hybrid DFT (HSE06) run on baddeleyite-type TiO2 (space group P21/c) finished: K0 = 175 GPa; vs experiment: bulk modulus = 290 GPa (powder, high-pressure X-ray diffraction)
DFT (r2SCAN) run on Rh4CuAl3 (space group Pmmm, no. 47), at 3 GPa finished: volume = 12.9 Å³/atom
DFT (r2SCAN) run on ordered In0.8Al0.2Sb0.8As0.2 (space group I-4m2, no. 119) finished: volumetric mass density = 5.335 g cm⁻³, average nearest-neighbour interatomic distance = 2.743 Å, cell length a = 4.522 Å, lattice constant c = 31.90 Å, average distance from the Sb site to its 4 nearest neighbors = 2.788 Å
DFT (PBEsol) run on Mn2Al2Si (space group P-3m1, no. 164) finished: K0 = 139 GPa